DFT results

Crystal; Symmetry; Case; Theory; Remark; Ionisation energy [eV]; observed
orthorhombic zinc germanium nitride; -; (1 0 0) slab, 10.9 Å thick layer; HSE06@PBE; -; 6.46; -
ordered PbS0.5Se0.5; R-3m, #166; (11-20) slab, 4.2 Å thick layer; DFT-PBEsol; -; 4.83; -
Sb2SSeTe; P21/m, #11; 2D sheet, layer count 1; r2SCAN+rVV10; -; 5.26; -
HfZrO4; Pmmn; (100) surface, 5.4 Å film; HSE06@PBE; -; 5.84; -
lead carbonate; -; (010)-oriented slab, thickness ≈ 8 Å; PW91; -; 6.61; -
InGaSe2; P-3m1; sheet, 3 layers; HSE06@PBE; doubtful; 5.88; -
Ba2YNbO6; Fm-3m; (110) surface, 9.0 Å film; DFT-r2SCAN; -; 5.50; -
In2NP; P3m1, #156; (11-20) slab, 9.7 Å thick layer; SCAN; -; 5.27; -
Pb2SnSe2Te; Imm2; (010) surface, 6.2 Å film; DFT-PBE; -; 4.11; -
zinc-blende ZnS; -; (1 1 0) slab, 11.4 Å thick layer; DFT-HSE06; -; 6.75; ionisation energy = 7.5 eV ((110) face, photoemission)
CsO3Cl; Pmn21, #31; (1 0 0) slab, 13.1 Å thick layer; HSE06@PBE; -; 7.37; -
Sc3SbTe6; -; sheet; DFT-PBE; -; 5.45; -